Simulation summary

| crystal | symmetry | case | functional | remark | result | measured |
|---|---|---|---|---|---|---|
| SrSnS2F | P4/nmm | neutral Sr vacancy, 40-atom cell, from the pure elements | PET-MAD-S 1.6 (machine-learned potential) | - | defect formation energy 8.6 eV | - |
| orthorhombic NbPd<sub>4</sub>Pt | #65 | (100) surface, 5.9 Å film | GGA-PBEsol | - | DOS within ~0.2 eV of E<sub>F</sub> 0.847 states/eV per atom | - |
| Cd3HgZn3Te7 | Cm | In substituting for Zn (site 2 of 3), 1 in 9 | r²SCAN | - | unit-cell parameter a 15.02 angstrom; lattice parameter b 4.547 angstrom; c-axis length 13.54 angstrom; average distance from the dopant site to its 4 nearest neighbors 2.898 angstrom; relative variation of the volume per atom 1.924 % | - |
| hexagonal CaHPZn | #186 | (11-20) surface, 4.0 Å film | r²SCAN | - | calculated electronic band gap 2.3 eV | - |
| orthorhombic BiInSe<sub>3</sub> | #62 | - | HSE12s | - | calculated electronic band gap 1.9 eV | BiInSe3 (alloy, R-3m): band gap = 0.85 eV (film, optical) |
| CuAlI4 | I-4 | In substituting for Al, 1 in 5 | HSE | doubtful | unit-cell parameter a 6.555 angstrom; relative variation of the volume per atom 1.495 % | - |
| hexagonal Rh<sub>3</sub>Ru | #194 | (10-10) surface, 9.3 Å film | r²SCAN | - | workfunction 5.1 eV | - |
| Rb2AsOF5 | I4mm | (100) surface, 8.9 Å film | PBEsol+D3(BJ) | - | electron affinity 2.4 eV | - |
| B2 CuPd | #221 | Ga-for-Cu substitution, 12.5% Ga | r²SCAN | - | DOS within ~0.4 eV of E<sub>F</sub> 0.386 states/eV per atom | - |
| CaCrF5 | C2/c | - | r²SCAN | - | magnetic moment 0.4 μB per atom | - |
| monoclinic AlSbTe<sub>3</sub> | #11 | (010) surface, 8.1 Å film | HSE | doubtful: it includes the strain energy of another functional's geometry | specific surface energy 0.0 J/m2 | - |
| hexagonal CdTe | - | Ga-for-Cd substitution, 1 in 18 | r²SCAN | doubtful | energy of substitution 1.2 eV | - |
| cubic F<sub>6</sub>GaK<sub>2</sub>Li | #225 | - | r²SCAN | - | unit-cell parameter a 7.925 angstrom | a = 7.97 Å (powder X-ray diffraction) |
| trigonal Hf<sub>3</sub>S<sub>3</sub>Se<sub>7</sub>Sn<sub>2</sub> | #156 | As-for-S substitution (site 2 of 3), 1 in 9 | rVV10 | - | energy of substitution 2.6 eV | - |
| orthorhombic NiPTi | #62 | (001) surface, 13.7 Å film | r²SCAN | - | specific surface energy 2.3 J/m2 | - |
| Ni4Te3SO4 | I4mm | - | GGA-PBEsol | - | ΔH<sub>f</sub> -0.3 eV per atom | - |
| CsTlTeSe2 | C2/m | - | r2SCAN+SOC | doubtful: it includes the strain energy of another functional's geometry | ΔH<sub>f</sub> -0.6 eV per atom | - |
| orthorhombic Co<sub>3</sub>GeNiSi | #31 | - | r²SCAN | doubtful | bulk modulus K 203 GPa | - |
| hexagonal close-packed Al | - | - | HSE | - | DOS within ~0.4 eV of E<sub>F</sub> 0.377 states/eV per atom | - |
| tetragonal NbTiZn<sub>2</sub> | #123 | neutral Zn vacancy, 32-atom cell, from the pure elements | HSE | doubtful: it includes the strain energy of another functional's geometry | defect formation energy 2.7 eV | - |
| rhombohedral FeLa<sub>2</sub>O<sub>6</sub>Sn | #148 | Zr-for-La substitution, 1 in 6 | r²SCAN | not the ground state | total magnetic moment per cell 13 μB; largest on-site spin moment 3.966 μB | - |
| GaAlAs2 | P3m1 | neutral Al vacancy (site 2 of 3), 36-atom cell | LDA | - | calculated occupied-unoccupied gap 0.000 eV | - |
| hexagonal Pt<sub>3</sub>Sn | #194 | (0001) surface, 4.6 Å film | vdW-DF2 | doubtful: it includes the strain energy of another functional's geometry | specific surface energy 0.5 J/m2 | - |
| tetragonal Hf<sub>3</sub>O<sub>8</sub>Zr | #121 | - | HSE | - | calculated largest E<sub>g</sub> near the Fermi energy 6.119 eV; calculated occupied-unoccupied gap 6.119 eV | - |
| Ni3Si4 | C2/m | (010) surface, 9.0 Å film | MS1 | - | DOS within ~0.2 eV of E<sub>F</sub> 0.412 states/eV per atom | - |
| monoclinic AuCl<sub>4</sub>K<sub>5</sub> | #12 | (110) surface, 12.6 Å film | r²SCAN | - | specific surface energy 0.3 J/m2 | - |
| cubic Fe<sub>2</sub>Pd | #227 | neutral Fe vacancy, 24-atom cell, Pd-rich | r²SCAN | - | defect formation energy 0.9 eV | - |
| monoclinic In<sub>5</sub>Se<sub>3</sub>Y<sub>4</sub> | #12 | - | r²SCAN | - | volume 25 Å³/atom | - |
| monoclinic F<sub>2</sub>O<sub>3</sub>Sr<sub>4</sub> | #12 | - | PBEsol+D3 | - | volume 18 Å³/atom | - |
| low-temperature orthorhombic NaCN | Pmmn | (001) surface, 4.9 Å film | LDA | - | electron affinity 2.3 eV | - |
| tetragonal Si<sub>4</sub>Ta<sub>3</sub>TiV<sub>4</sub> | #107 | - | r²SCAN | - | calculated electronic band gap 0.0 eV | - |
| Ta3B4 | Immm | Ga substituting for B (9-fold site), 1 in 20 | r²SCAN | - | unit-cell parameter a 3.174 angstrom; lattice parameter b 3.312 angstrom; c-axis length 14.10 angstrom; average distance from the dopant site to its 2 nearest neighbors 2.046 angstrom; relative variation of the volume per atom 2.754 % | - |